vdW-DF2 gives Re substituting for Nb (12-fold site) in Nb5Te4 (I4/m) (1 in 25) (remark: doubtful: it includes the strain energy of another functional's geometry) an energy of substitution of -2.60 eV.
SevenNet-0 (machine-learned potential) gives a Cd atom occupying an Ag lattice site (CdAg) (site 2 of 5) in Pd₄Ag₅Sn₃ (P3m1) (1/20 substitution) an energy of substitution of -0.18 eV.
BLYP gives a Pt atom occupying an Ag lattice site (PtAg) in BaAgIn₆ (P4/mmm) (1/4 substitution) (remark: doubtful: it includes the strain energy of another functional's geometry) an energy of substitution of -0.97 eV.
DFT-r2SCAN predicts that a slab cut parallel to the (110) plane of Ta₃Cr (around 9 angstroms thick, outermost chromium swapped out for tungsten) has a vacuum work function of 4.91 eV.
DFT-r2SCAN gives a Hg atom occupying a Tl lattice site (HgTl) in Tl₂TcF₆ (P3̄m1) (1/6 substitution) (remark: doubtful: the average over energy may be far from the value at the Fermi level itself, and can even change the other way) a DOS near EF (about ±0.4 eV) of 0.926 states/eV per atom.
DFT-r2SCAN gives BaSrHg4 (F-43m) a formation energy from the elements of -0.42 eV per atom.
DFT-r2SCAN predicts that Ge substituting for Sn (site 2 of 2) in CdSn3Se4 (P4/mmm) (1 in 12) (remark: doubtful: the cells may differ in a second way, such as a distortion that only some of them made, so their differences needn't come from the stated change) has a DOS near EF (about ±0.4 eV) of 0.045 states/eV per atom.
DFT-r2SCAN gives the (100) Pb₃Sn₂SSe₄ surface (I4/mmm) (4.2 Å thick film) an electron affinity of 3.30 eV.
DFT-r2SCAN predicts that a neutral Al vacancy in InGaAlAs3 (P3m1) (24-atom cell, from the pure elements) (remark: doubtful) has a formation enthalpy of 4.07 eV.
DFT-r2SCAN gives an In atom occupying a Bi lattice site (InBi) in Ca₄Bi₂Sb (I4̄2d) (1/8 substitution) (remark: doubtful: the result may have an error that comes from the set-up or the analysis) an average distance from the dopant site to its 8 nearest neighbors of 3.485 Å.
DD-RSH-CAM gives an In atom occupying an Al lattice site (InAl) in double perovskite Sr₂AlNbO₆ (1/4 substitution) a calculated largest gap near EF of 5.925 eV and a calculated highest occupied to lowest unoccupied eigenvalue gap of 5.925 eV.
MACE-MPA-0 (machine-learned potential) gives fluorite-type NiSi₂ a mean atomic volume of 13.5 Å³/atom. Experiment gives it a volume of 13.17 Å³/atom (diffraction).
DFT-r2SCAN predicts that the (110) Pt₄PdAu surface (P4/mmm) (7.9 Å thick film) has a mean nearest-neighbour (NN) spacing of 2.743 Å, a film thickness (nucleus to nucleus) of 6.269 Å and a minimum interatomic distance of 2.693 Å.
DFT-r2SCAN predicts that a neutral S-on-Se antisite defect (SSe) in CsAcSSe (R3m) (28-atom cell, μi = μi(pure element)) has a formation enthalpy of -0.16 eV.
DFT-HSE06 predicts that the neutral Pd vacancy (VPd) (next to 4 La and 8 Pd) in LaPd₆Bi (P4/mmm) (32-atom supercell) has a DOS near EF (about ±0.4 eV) of 0.316 states/eV per atom.
DFT-PBEsol predicts that a Zn atom occupying a Co lattice site (ZnCo) in Ba₂CoPtO₆ (Fm3̄m) (1/4 substitution) (remark: not the ground state) has a DOS near EF (about ±0.4 eV) of 0.610 states/eV per atom, a spin polarization near EF of -53.37 %, a total spin magnetic moment of the cell of 16.97 μB and a maximum local spin moment of 2.772 μB.